Br₂CaCl₂Li₂ (Cmmm); PBE0; calculated smallest direct gap: 6.712 eV
Cd₂Cl₂F₄LiTl (I4mm), external pressure of 1 GPa; RS-DDH+SOC; calculated smallest direct gap: 5.785 eV
γ-N₄Si₃, uniaxial strain ε = +1.5% along [111]; DD-r²SCANH; calculated smallest direct gap: 5.274 eV [lab value: unstrained N4Si3 (γ, spinel, Fd-3m): band gap 5.05 eV (direct)]
Al₂As₂GaP (P3m1), external pressure of 1 GPa; DD-r²SCANH; calculated smallest direct gap: 2.488 eV
KScTe₂ (P3̄m1); DFT-PBEsol; calculated smallest direct gap: 1.011 eV
K4TlF5 (I4); hybrid DFT (HSE06); calculated smallest direct gap: 5.732 eV
Cd₄S₂Se₃Zn (R3m), -1% equibiaxial strain in (0001); hybrid DFT (HSE06); calculated smallest direct gap: 1.526 eV; energy relative to the unstrained cell: 1.543 meV/atom; mean in-plane stress, positive in tension: -0.944 GPa
KLiTa2O6 (Pmm2); hybrid DFT (HSE06); calculated smallest direct gap: 3.781 eV
Al₃InN₄ (Pm), +1% equibiaxial strain in (010); DFT (r2SCAN); calculated smallest direct gap: 2.457 eV
BaO₆Sc₂Sn (R3); HISS+SOC; calculated smallest direct gap: 5.536 eV
BaSbH (R3m); r²SCAN0; calculated smallest direct gap: 2.498 eV
MgZn3Se4 (P-43m), on the lattice of MgZn3S4; r²SCAN+D4; calculated smallest direct gap: 2.830 eV
rock-salt AlN, -0.5% equibiaxial strain in (001); hybrid DFT (HSE06); calculated smallest direct gap: 7.381 eV [lab value: AlN (F-43m): smallest direct gap 5.93 eV (film, spectroscopic ellipsometry)]
Al₂BN₂P (Imm2); hybrid DFT (HSE06); calculated smallest direct gap: 2.348 eV
beta-KrF2 (P42/mnm); GW (G0W0 from r²SCAN); calculated smallest direct gap: 7.493 eV
BaZnO2 (R-3m), at 2 GPa; revPBE0; calculated smallest direct gap: 5.518 eV
AsBa₃N (P6₃/mmc); rev-vdW-DF2; calculated smallest direct gap: 0.577 eV
Ag₂AuF₆Na₃ (C2/m), -0.8% equibiaxial strain in (001); rev-vdW-DF2; calculated smallest direct gap: 1.944 eV
Li4RaSb2 (R-3m), -0.5% biaxial strain in the (0001) plane; HSEsol; calculated smallest direct gap: 1.464 eV; energy relative to the unstrained cell: 0.305 meV/atom; mean in-plane stress, positive in tension: -0.409 GPa
Cs3TaO2S2 (Imm2); PBE0-1/3; calculated smallest direct gap: 5.359 eV
GaB4As3PSb (P1), -2.4% uniaxial strain along [100]; PBEsol+D3; calculated smallest direct gap: 1.972 eV
AgC₄K₃N₄ (R3c); DFT (r2SCAN); calculated smallest direct gap: 4.847 eV
SrAg2PbCl6 (R-3); hybrid DFT (HSE06); calculated smallest direct gap: 4.831 eV
O₃ScY (R3c); DFT (r2SCAN); calculated smallest direct gap: 5.129 eV
Ag₂GaInSe₄ (I4̄); PBE0; calculated smallest direct gap: 1.811 eV [lab value: AgGa0.5In0.5Se2 (alloy, I-42d): band gap 1.4 eV (optical transmission edge)]
NaO₂Y (P6₃/mmc), uniaxial strain ε = +2% along [112̄0]; WC; calculated smallest direct gap: 3.909 eV
At₂Hg (P4₂/nmc); RS-DDH; calculated smallest direct gap: 1.329 eV
SnGe2Si5 (Pmm2); hybrid DFT (HSE06); calculated smallest direct gap: 0.920 eV
InGa2AlP4 (P-42m), +1% biaxial strain in the (001) plane, other dimensions held; TASK; calculated smallest direct gap: 2.166 eV
S₃Sn₂Sr (P3̄m1), keeping the CaSn₂S₃ lattice; hybrid DFT (HSE06); calculated smallest direct gap: 0.822 eV
wurtzite CdTe (P6₃mc), external pressure of 8 GPa; hybrid DFT (HSE06); calculated smallest direct gap: 2.053 eV [lab value: CdTe (P63mc): band gap 1.47 eV (film, UV-Vis absorption)]
Al₄N₅Sc (I4̄m2), uniaxial strain ε = -1.5% along [100]; hybrid DFT (HSE06); calculated smallest direct gap: 3.760 eV [lab value: Sc0.20Al0.80N (wurtzite, P63mc): band gap 5.4 eV (film, optical absorption)]